Calculated properties

Experimentally, LaMnSi2 (Cmcm) has an ordered moment of 2.07 μB (for Mn, give or take 0.19, at 2 K, by neutron diffraction, on a powder).
Task: estimate the SCAN result for LaMnSi2 (lanthanum manganese silicide) (Cmcm, No. 63).
Answer: near-Fermi-level density of states (DOS, window half-width ≈ 0.2 eV) 0.284 states/eV per atom, DOS spin polarization near EF -9.70 % and max. atomic spin moment ms 2.231 μB

Task: estimate the r2SCAN+rVV10 result for TiTaO4 (titanium tantalum oxide) (R-3m, No. 166).
Answer: near-Fermi-level density of states (DOS, window half-width ≈ 0.2 eV) 0.700 states/eV per atom, DOS spin polarization near EF 99.82 % and max. atomic spin moment ms 0.897 μB

Q: What does GGA-PBE give for ordered PtGe0.5Si0.5 (Pmn21, No. 31) (under biaxial strain of -0.5% in the (010) plane)?
A: The near-Fermi-level density of states (DOS, window half-width ≈ 0.2 eV) is 0.243 states/eV per atom, the E(ε) − E(0) is 0.557 meV per atom and the mean in-plane stress σ∥ (positive = tensile) is -1.042 GPa.

Task: estimate the PBEsol+U result for double perovskite Sr2TiMoO6 (Fm-3m, No. 225).
Answer: near-Fermi-level density of states (DOS, window half-width ≈ 0.2 eV) 0.338 states/eV per atom